When MgIn2ZnSn2 (Ibam) is calculated with r2SCAN+rVV10, the mean atomic volume is 24 Å^3/atom. We ran DFT-r2SCAN on cubic AlGaGe (F4̄3m, #216) and found that its mean atomic volume is 20 Å^3/atom. We ran DFT-PBEsol on tetragonal ordered Cd₀.₂Zn₀.₈Te (I4̄, #82) and found that its mean atomic volume is 29 Å^3/atom. When monoclinic ordered In₀.₈Al₀.₂P₀.₄As₀.₆ (Cm, #8) is calculated with DFT-PBEsol, the mean atomic volume is 26 Å^3/atom. When monoclinic ordered Ga₀.₅Al₀.₅P₀.₂₅Sb₀.₇₅ (Cm, #8) is calculated with DFT-r2SCAN, the mean atomic volume is 27 Å^3/atom. We ran r2SCAN+rVV10 on half-Heusler VRuSb (F-43m) and found that its mean atomic volume is 18 Å^3/atom. When monoclinic Ni₅Pt₂Fe₂ (C2/m, #12) is calculated with DFT-r2SCAN, the mean atomic volume is 12 Å^3/atom. When Sc2Rh4Ag2B (I4/mmm) is calculated with DFT-r2SCAN, the mean atomic volume is 15 Å^3/atom. We ran r2SCAN+D3(BJ) on monoclinic ordered Zr₀.₅Ti₀.₅SnTe₄ (C2/m, #12) and found that its mean atomic volume is 31 Å^3/atom. When FePd2Ni6 (C2/m) is calculated with PET-OMat-S (machine-learned potential), the mean atomic volume is 12 Å^3/atom. We ran PET-OMAD-S (machine-learned potential) on WC-type hafnium monosulfide (P6̄m2, #187) and found that its mean atomic volume is 17 Å^3/atom. We ran SevenNet-0 (machine-learned potential) on orthorhombic Ir₂YB₂ (Fddd, #70) and found that its mean atomic volume is 15 Å^3/atom. Experimentally, Ir2YB2 (Fddd) has a volume of 14.40 Å³/atom (diffraction). We ran r2SCAN+D3(BJ) on orthorhombic ScTeI (Pmmn, #59) and found that its mean atomic volume is 34 Å^3/atom. When monoclinic tricalcium divanadate (Ca₃V₂O₈) (C2/m, #12) is calculated with DFT-r2SCAN, the mean atomic volume is 13 Å^3/atom. We ran DFT-r2SCAN on trigonal ZnRu₂Ba₃O₉ (P3̄m1, #164) and found that its mean atomic volume is 13 Å^3/atom. When cubic AlNiMnNb (F4̄3m, #216) is calculated with DFT-r2SCAN, the mean atomic volume is 13 Å^3/atom. We ran CHGNet 0.3.0+D3(BJ) (machine-learned potential) on rhombohedral cadmium(II) bromide (CdBr₂) (R3̄m, #166) and found that its mean atomic volume is 29 Å^3/atom. We ran MACE-MPA-0 (machine-learned potential) on tetragonal Fe₈V (I4/mmm, #139) and found that its mean atomic volume is 12 Å^3/atom. When monoclinic CrNbHfN₃ (C2/m, #12) is calculated with HISS (remark: not the ground state), the mean atomic volume is 11 Å^3/atom. When trigonal rubidium hexafluorogermanate is calculated with DFT-PBEsol, the mean atomic volume is 16 Å^3/atom. In the lab, it shows a volume of 15.61 Å³/atom (diffraction). We ran DFT-HSE06 on CsAlSe2 (Ama2) and found that its mean atomic volume is 40 Å^3/atom. We ran DFT-r2SCAN on tetragonal ordered AlTe₀.₅S₀.₅ (P4/mmm, #123) and found that its mean atomic volume is 21 Å^3/atom. We ran DFT-r2SCAN on orthorhombic SnCaSrO₄ (Cmcm, #63) and found that its mean atomic volume is 14 Å^3/atom. When monoclinic ordered In₀.₅Al₀.₅As₀.₇₅Sb₀.₂₅ (Cm, #8) is calculated with SevenNet-l3i5+D3(BJ) (machine-learned potential), the mean atomic volume is 27 Å^3/atom. We ran PET-OMAD-S (machine-learned potential) on orthorhombic ordered BaMgAl₀.₅Ga₀.₅ (Imma, #74) and found that its mean atomic volume is 30 Å^3/atom. We ran DFT-PBEsol on CePd2Al8 (C2/m) and found that its mean atomic volume is 17 Å^3/atom. We ran DFT-PBEsol on triclinic Ga₂Rh₄Mg₅ (P1̄, #2) and found that its mean atomic volume is 16 Å^3/atom. We ran r2SCAN+SOC on rhombohedral SnAu₂Mg₄ (R3̄m, #166) and found that its mean atomic volume is 21 Å^3/atom. We ran DFT-PBEsol on tetragonal Pb₃SnLa₄O₄ (I4mm, #107) and found that its mean atomic volume is 23 Å^3/atom. We ran TM on tetragonal RuZrLa₂As₂O₂ (P4̄m2, #115) and found that its mean atomic volume is 19 Å^3/atom. When Pb4Sn4SeS5Te2 (Fmm2) is calculated with BEEF-vdW, the mean atomic volume is 30 Å^3/atom. When Ta2AgPd3Cu2 (I4/mmm) is calculated with N12, the mean atomic volume is 15 Å^3/atom.